Simulation summary

TaAgO₃ (space group Pm3̄m)
functional: MACE-MPA-0 (machine-learned potential)
volume: 13.7 Å³ per atom
measured: TaAgO3 (R3c): volume = 12.10 Å³/atom (diffraction)

Sn₂PbSeTe₂ (space group P2₁/m)
functional: PET-OMat-S (machine-learned potential)
volume: 31.9 Å³ per atom

MgPbO₃ (space group R3̄), at 5 gigapascals
functional: PET-OMAD-S+D3(BJ) (machine-learned potential)
volume: 11.6 Å³ per atom

GaBAsSb (space group R3m)
functional: PET-OMat-S (machine-learned potential)
volume: 20.5 Å³ per atom